First-principles data

Formula; Space group; Case; Theory; Remark; Result; experimental value
Hf3Zr4N7; C2/m; -; PBEsol; -; cell volume per atom 12 Å3/atom; -
Al2GaBSb4; Pmm2; -; PBEsol; -; "polycrystalline shear modulus in the Voigt-Reuss-Hill approximation 32.42 GPa; polycrystalline Young's modulus (Hill) 82.62 GPa; Hill-averaged Poisson ratio 0.274; Vickers hardness HV from an empirical formula 4.895 GPa; polycrystalline P-wave velocity 4.589 km/s; transverse elastic wave velocity in the polycrystal 2.559 km/s"; -
Hf2AlLiO6; P4/mmm; -; r²SCAN; -; cell volume per atom 13 Å3/atom; -
Ag5CuSn6; P-3m1; -; WC; -; electronic DOS in a window of about ±0.4 eV centered on the Fermi energy 0.337 states/eV per atom; -
In2YN3; P-3m1; -; PET-OMat-S (machine-learned potential); -; minimum optical phonon frequency ω_min at the Γ point (imaginary modes negative) 95.04 1/cm; -
TiC; P63/mmc; +2% isotropic strain within the (10-10) plane; PBEsol; -; cell volume per atom 12 Å3/atom; unstrained TiC (Fm-3m): volume = 10.13 Å³/atom (diffraction)
SnHfS3O; Cm; uniaxial strain ∥ [010]: +2.4%; PBE; -; "hole eff. mass (directional harmonic avg.) 1.179 mₑ; strain energy Es 4.295 meV/atom; longitudinal stress in uniaxial tension (+) or compression (−) 2.693 GPa"; -
NiCoLa2Te6; R-3; -; MACE-MPA-0 (machine-learned potential); -; minimum optical phonon frequency ω_min at the Γ point (imaginary modes negative) 52.29 1/cm; -
SiSSe; P3m1; -; r2SCAN+D3(BJ)-ATM; -; "minimum optical phonon frequency ω_min at the Γ point (imaginary modes negative) 181.8 1/cm; orientationally averaged electronic relative permittivity εr,∞ 7.154; isotropically averaged refractive index n(λ → ∞) 2.675"; -
W3MoO12; Pmm2; +1.5% biaxial strain in the (100) plane; PBEsol; doubtful; hole eff. mass (directional harmonic avg.) 1.621 mₑ; -
SnNi4Hf; F-43m; +2% isotropic strain within the (001) plane; r²SCAN; -; "electronic DOS in a window of about ±0.2 eV centered on the Fermi energy 0.855 states/eV per atom; strain energy Es 8.019 meV/atom; avg. in-plane stress (+ = tension) 4.757 GPa"; -
ordered WS0.25Se1.75; Cm; +3% strain along [100], no Poisson relaxation; PBE+D3(BJ); -; calculated electronic band gap 1.0 eV; -
CoPdOSe; R3m; -; PBEsol; -; "electronic DOS in a window of about ±0.2 eV centered on the Fermi energy 0.729 states/eV per atom; ⟨vF⟩ 1.947 10⁵ m/s"; -
CdBaPF; P4/nmm; +3% isotropic strain within the (001) plane; HSE06@PBE; -; calculated electronic band gap 1.6 eV; -
ordered Ba0.5Ca0.5ZrO3; I-42m; -; LDA; -; electron effective mass 0.94 mₑ; -
Y2Se2Te; I-4m2; -; GW (G₀W₀@PBE); -; calculated electronic band gap 1.4 eV; -